Simulation summary

MgAl2H8 (magnesium aluminium hydride), point defect Pb_Al in a sheet, 1/8 substitution
functional: HSE06 hybrid DFT
remark: doubtful
net spin moment of the cell: 1 μB

(11-20)-oriented Sr2F3Cl surface [R3m], slab thickness = 4.2 Å
functional: GGA-PBE
surface energy: 0.4 J/m2

Ga4N3Cl3 [Cm], atomically thin sheet, number of layers: 1
functional: HSE06@PBE
remark: doubtful
ionization energy: 7.6 eV

W2SeTe3 [C2/m], sheet, 1 layer
functional: rev-vdW-DF2
remark: doubtful
electron affinity: 3.6 eV

Al4P3N [P-43m], point defect Se_P, 1/12 substitution
functional: mBJ
remark: doubtful
net spin moment of the cell: 0.322 μB
largest spin moment on one atom: 0.008 μB

α-cuprous tetrachloroaluminate, point defect Cu_i (q = 0), 24-atom host supercell
functional: r2SCAN meta-GGA
calculated widest gap near the Fermi level: 1.278 eV
calculated gap between filled and empty levels: 0.294 eV
expt.: undoped CuAlCl4 (P-42c): optical gap 4.39 eV (powder, diffuse reflectance)

Ta2O5 [Cmmm], (010) surface, 19.4 Å film
functional: r2SCAN+rVV10
ionization energy: 5.9 eV

TiW2 [Fmmm], (001) surface, 13.3 Å film
functional: GGA-PBEsol
calculated band gap: 0.0 eV

C2As2Te [P-3m1]
functional: DFT-LDA
density of states within about 0.2 eV of the Fermi level: 0.229 states/eV per atom

CrFeAs2 [Pmc21], (010) surface, 6.0 Å film
functional: SevenNet-l3i5 (machine-learned potential)
surface energy: 1.9 J/m2

(11-20)-oriented HfTiCN surface [R-3m], slab thickness = 4.7 Å
functional: GGA-PBEsol
mean distance to the nearest neighbour: 2.128 Å
distance between the film's outermost nuclei: 3.189 Å
shortest distance between two atoms: 2.066 Å

Ba3TaTi2O9 [Cmmm], neutral Ti vacancy, 30-atom cell
functional: r2SCAN meta-GGA
density of states within about 0.4 eV of the Fermi level: 0.358 states/eV per atom